DFT results

- ordered Hf0.5Ti0.5Si2 (Amm2), +2.4% uniaxial strain along [100]: DFT (r2SCAN) density of states within about 0.2 eV of the Fermi level 0.217 states/eV per atom
- ordered Sn0.5625Si0.4375 (Cmm2), -0.8% biaxial strain in the (001) plane: DFT-PBEsol energy relative to the unstrained cell 1.216 meV/atom, mean in-plane stress, positive in tension -0.788 GPa
- WC-type TaN, at 12 GPa: DFT (LDA) volume 10.1 Å³ per atom [experiment: TaN (P-6m2) at ambient pressure: volume = 10.78 Å³/atom (diffraction)]
- Ba3PSb (Pmm2): DFT-PBEsol density 4.060 g/cm³, mean distance to the nearest neighbour 3.235 Å, lattice constant a 5.008 Å, lattice constant b 5.914 Å, lattice constant c 7.799 Å, mean distance from the Ba site to its first shell of neighbours 3.553 Å
- CO2 (P6222): DFT-PBE volume 8.3 Å³ per atom [experiment: CO2 (Pa-3): volume = 14.82 Å³/atom (150 K, diffraction)]
- BaSrHgAs2 (P3m1): DFT-PBE (remark: without LO-TO splitting) highest zone-center phonon frequency 142 cm⁻¹
- Cs4InNbBr12 (R-3m), +0.8% uniaxial strain along [11-20]: DFT-PBE energy relative to the unstrained cell 0.043 meV/atom, uniaxial stress, positive in tension 0.066 GPa
- NbVCSi (R3m): MACE-MPA-0 (machine-learned potential) volume 13.1 Å³ per atom
- FePt2Ni (P4/mmm): DFT (LDA) (remark: not the ground state) bulk modulus 263 GPa
- Sc2InAl3N6 (Amm2), -1% biaxial strain in the (001) plane: DFT-PBE energy relative to the unstrained cell 2.488 meV/atom, mean in-plane stress, positive in tension -3.526 GPa
- TaSi3C4 (P3m1): PET-MAD-S 1.6 (machine-learned potential) (remark: without LO-TO splitting) highest zone-center phonon frequency 897 cm⁻¹
- NbSb2 (C2/m): PET-OMAD-S (machine-learned potential) volume 22.2 Å³ per atom [experiment: volume = 22.25 Å³/atom (130 K, diffraction)]
- CoNiTi2O6 (R3), +6.75% shear strain between [1-100] and [11-20]: DFT-PBE mean distance to the nearest neighbour 1.910 Å, shortest distance from Ni to its first shell of neighbours 2.026 Å, longest distance from Ni to its first shell of neighbours 2.131 Å
- SbAsN2, two-dimensional crystal, +2.25% biaxial strain in its plane: PW91 ionization potential 4.89 eV
- La2YAl3O9 (Cmmm), +0.8% biaxial strain in the (001) plane: DFT-PBE longest distance from Al to its first shell of neighbours 1.926 Å, strain normal to the (001) plane -0.573 %
- AgCuBr2 (R3m): revPBE hole mass (harmonic mean over directions) 0.912 m_e
- IrV3O8 (C2/m): vdW-DF-C09 net magnetic moment 0.14 μB per atom
- W2MoS5Se, two-dimensional crystal: DFT-PBEsol (remark: doubtful) ionization potential 5.86 eV
- ordered Hf0.75Zr0.25O2 (Amm2), -0.75% biaxial strain in the (001) plane: DFT-PBE lattice constant a 3.571 Å, lattice constant b 7.139 Å, lattice constant c 10.52 Å, density 9.348 g/cm³, mean distance to the nearest neighbour 2.059 Å, shortest distance from O to its first shell of neighbours 2.054 Å
- SrSnSb (R3): DFT-PBEsol volume 34.5 Å³ per atom
- NaCuSe (P4/nmm): DFT-PBE formation energy -0.60 eV per atom
- LaNdFeO4 (I4mm): SevenNet-0 (machine-learned potential) lowest optical phonon at the zone centre (negative if imaginary) 105.9 cm⁻¹
- Pd2CuAg (C2/m): PET-OMat-S (machine-learned potential) lowest optical phonon at the zone centre (negative if imaginary) 88.68 cm⁻¹
- LaAlSi (I41md): PBEsol+D3(BJ) volume 21.5 Å³ per atom